First-principles data

We ran SevenNet-l3i5 (machine-learned potential) on the (11-20) surface of TiNbRu4Al2 (space group R-3m) (4.3 Å film) and found that its surface energy per unit area is 2.34 J/m^2.

In the lab, GaN (P63mc) shows a transverse speed of sound of 4.44 km/s (from the single-crystal elastic constants) and a Debye temperature of 592 K (calorimetric, T→0 limit from published cryogenic heat capacities). In the lab, GaN (wurtzite, P63mc) shows a longitudinal speed of sound of 8 km/s. We ran r2SCAN on zinc blende GaN and found that its polycrystalline longitudinal elastic wave velocity vl is 7.534 km s⁻¹, its polycrystalline transverse sound velocity is 4.294 km s⁻¹ and its Debye temperature from elastic constants is 631.7 K.

We ran PBE on orthorhombic SnSi3 (space group Pmma) and found that its a-axis lattice constant is 3.994 Å, its lattice parameter b is 4.084 Å and its c-axis length is 11.64 Å.

In the lab, Te (trigonal) shows a band gap of 0.33 eV (thermal gap). When monoclinic Te (space group C2) is calculated with LAK, the computed electronic band gap is 0.39 eV.

When the (0 1 0) orthorhombic WMo surface (space group Pmm2) (11.1 Å film) is calculated with PBEsol, the WF is 4.72 eV.

When monoclinic GeSi2N4 (space group P2_1/m) is calculated with LDA, the a-axis lattice constant is 7.689 Å, the lattice parameter b is 2.947 Å and the c-axis length is 7.720 Å.

We ran r2SCAN on Ag4Br3Cl (space group Pm-3m) and found that its static k value is 13.6.

We ran LDA on a sheet of SnGeBi4Te8 (space group P-1) (1 layer) and found that its CBM depth below vacuum is 4.59 eV.

When a neutral tungsten vacancy defect (Vac_W) in tetragonal WIrO6 (space group P4/mmm) (32-atom cell) is calculated with PBE, the N(E) within ~0.4 eV of EF is 0.504 states/eV per atom.

We ran PET-OMat-S (machine-learned potential) on a sheet of Ga2SeS and found that its mean in-plane stiffness (2D Young's modulus) is 67.58 N/m.

We ran HSE06+D3(BJ) on the (11-20) trigonal InGa2As2Sb surface (space group P3m1) (6.4 Å film) and found that its CBM depth below vacuum is 4.42 eV.

When the (10-10) surface of FeCo2Si6 (space group P-3m1) (9.8 Å film) is calculated with PET-OMat-S (machine-learned potential), the surface energy per unit area is 1.70 J/m^2.

Measurements on bulk CdZnSe2 (alloy, F-43m) find a band gap of 2.1 eV (experimental value quoted from Adachi's 2009 compilation). We ran HSE06@PBE on the (11-20) trigonal CdZnSe2 surface (space group P3m1) (8.1 Å film) and found that its computed electronic band gap is 2.76 eV.

We ran MACE-MPA-0 (machine-learned potential) on a sheet of Fe2SSe (space group P4mm) (1 layer) (remark: doubtful: it includes the strain energy of another functional's geometry) and found that its formation energy is -0.38 eV atom⁻¹.

We ran BLYP on MgGa3 (space group P63/mmc) (remark: doubtful) and found that its N(E) within ~0.4 eV of EF is 0.428 states/eV per atom.

We ran PBEsol on cubic SiGe7 (space group P-43m) and found that its GH is 49.14 GPa, its polycrystalline Young's modulus (Hill) is 120.0 GPa, its ΔE_mix vs. Fd-3m Si and Fd-3m Ge is 8.149 meV/atom, its isotropic Poisson ratio (VRH) is 0.221, its HV (empirical estimate) is 7.420 GPa and its polycrystalline longitudinal elastic wave velocity vl is 5.276 km s⁻¹.

We ran r2SCAN on a neutral Sb-on-As antisite (site 1 of 5) in In4Ga2As5Sb (space group P3m1) (36-atom cell, from the pure elements) (remark: doubtful: it includes the strain energy of another functional's geometry) and found that its formation enthalpy is 0.06 eV.

We ran MACE-MPA-0+D3(BJ) (machine-learned potential) on the (1 0 0) orthorhombic GeSnO4 surface (space group Cmmm) (13.1 Å film) and found that its surface energy per unit area is 1.29 J/m^2.

We ran PBEsol on the (0 1 0) monoclinic CdBiO2Br surface (space group P2_1/m) (8.4 Å film) and found that its ionization energy is 6.34 eV.

When the (1 0 0) orthorhombic Cd2Hg3SeTe4 surface (space group Imm2) (9.1 Å film) is calculated with PBE+D3(BJ), the CBM depth below vacuum is 4.16 eV.

When the (11-20) rhombohedral CdGePAs surface (space group R3m) (4.1 Å film) is calculated with LDA, the CBM depth below vacuum is 4.47 eV.

As measured, MoS2 (P63/mmc) has an electron affinity of 4 eV. When a two-dimensional crystal of 3R-MoS2 (space group R3m) (1 layer) is calculated with LDA, the CBM depth below vacuum is 4.40 eV.

When a neutral selenium-on-tin antisite defect (Se_Sn) in trigonal TiSnS3Se (space group P3m1) (24-atom cell) is calculated with PBE0, the computed largest spacing between adjacent energy levels near the Fermi level is 1.275 eV and the computed energy gap between occupied and unoccupied states is 1.275 eV.

We ran r2SCAN on a (010)-oriented film of KO3Cl (about 11 Å thick, with Se for the outermost O) and found that its CBM depth below vacuum is 3.53 eV.

We ran PBEsol on the (1 0 0) tetragonal TiVO4 surface (space group P-42_1m) (6.8 Å film) and found that its maximum site-projected spin moment is 1.050 μB.

We ran PBEsol on an iron substitutional on manganese (Fe_Mn) in trigonal MnZnS2 (space group P3m1) (1 in 9) (remark: not the ground state; doubtful: the moment doesn't fit the electron count, so bands are partly filled on this k-mesh) and found that its total magnetization of the cell is 43.34 μB and its maximum site-projected spin moment is 4.138 μB.

When the (100) surface of TaZrCu (space group I4mm) (8.6 Å film) is calculated with r²SCAN+SOC (remark: doubtful: it includes the strain energy of another functional's geometry), the surface energy per unit area is 2.21 J/m^2.

We ran PBE on a bromine substitutional on chlorine (Br_Cl) (next to 2 Ti) in a sheet of ZnTiO2Cl2 (1 in 8) and found that its ΔE_sub is 0.35 eV.

We ran PBEsol on the (11-20) InN surface (3.6 Å film) (remark: doubtful: it includes the strain energy of another functional's geometry) and found that its surface energy per unit area is 1.16 J/m^2.

When monoclinic ZrMoSe2Te2 (space group Cm) is calculated with PBE+D3(BJ), the atomic volume is 23.9 Å^3/atom.

When the (10-10) trigonal ZrAlN2 surface (space group P-3m1) (10.4 Å film) is calculated with BLYP (remark: doubtful), the N(E) within ~0.2 eV of EF is 0.165 states/eV per atom.

When a (100)-oriented film of Ga4AlP5 (about 9 Å thick ({310} on the underlying cubic axes), with In for the outermost Ga) is calculated with PBE0@PBE, the ionization energy is 5.22 eV.